formula	symmetry	case	functional	remark	result	lab value
yttrium scandium aluminum nitride (YScAlN3)	P1	-	LAK	-	calculated largest energy gap near the Fermi level 1.027 eV; calculated electronic gap between occupied and empty levels 1.027 eV	-
Al2BAs3	P3m1	-	PBE+D4	-	calculated largest energy gap near the Fermi level 0.338 eV; calculated electronic gap between occupied and empty levels 0.338 eV	-
2H-WSe2	P63/mmc	selenium-site chlorine (Cl_Se), 1 of 16 replaced	GGA-PBEsol	doubtful: the cell may not be fully relaxed	calculated largest energy gap near the Fermi level 0.675 eV	undoped WSe2 (P63/mmc): band gap = 1.23 eV
AlInGa4P4As2	Cm	phosphorus-site selenium (Se_P) (next to 1 Al and 3 Ga), 1 of 12 replaced	GGA-PBE	-	calculated largest energy gap near the Fermi level 1.107 eV; calculated electronic gap between occupied and empty levels 0.000 eV	-
NaMgAs	P4/nmm	S substituting for As, 1 in 8	GGA-PBE	-	calculated largest energy gap near the Fermi level 0.768 eV; calculated electronic gap between occupied and empty levels 0.000 eV	-
wurtzite BN	-	-	HSE06@PBE	-	calculated largest energy gap near the Fermi level 6.640 eV; calculated electronic gap between occupied and empty levels 6.640 eV	BN (hexagonal, P63/mmc): band gap = 5.8 eV (direct)
ordered CsCl0.5Br0.5	P4/mmm	chlorine-site sulfur (S_Cl), 1 of 8 replaced	GGA-PBEsol	doubtful: the run may have ended in a false, metastable or unconverged electronic or spin state	calculated largest energy gap near the Fermi level 3.752 eV; calculated electronic gap between occupied and empty levels 0.000 eV	-
ordered ZnS0.25Se0.25Te0.5	Cm	neutral oxygen interstitial (O_i), 32 atoms per supercell	HSE06@PBE	-	calculated largest energy gap near the Fermi level 1.783 eV; calculated electronic gap between occupied and empty levels 1.783 eV	-
ordered Hf0.5Zr0.5O2	Pc	-	mBJ	-	calculated largest energy gap near the Fermi level 4.971 eV; calculated electronic gap between occupied and empty levels 4.971 eV	-
sodium bismuth telluride (NaBiTe2)	R3m	sodium-site magnesium (Mg_Na), 12.5% Mg-doped	PBE+D3(BJ)	-	calculated largest energy gap near the Fermi level 0.851 eV; calculated electronic gap between occupied and empty levels 0.000 eV	-
ordered W0.75Mo0.25S2	Imm2	molybdenum-site antimony (Sb_Mo), 1 of 4 replaced	HSEsol	-	calculated largest energy gap near the Fermi level 0.727 eV; calculated electronic gap between occupied and empty levels 0.000 eV	W0.75Mo0.25S2 (alloy, P63/mmc): optical gap = 1.9 eV (1 layer, reflectance contrast at room temperature)
α-LiGaO2	-	oxygen-site fluorine (F_O), 1 of 14 replaced	r²SCAN	-	calculated largest energy gap near the Fermi level 4.181 eV; calculated electronic gap between occupied and empty levels 0.000 eV	undoped LiGaO2 (Pna21): band gap = 5.6 eV (powder, optical band gap)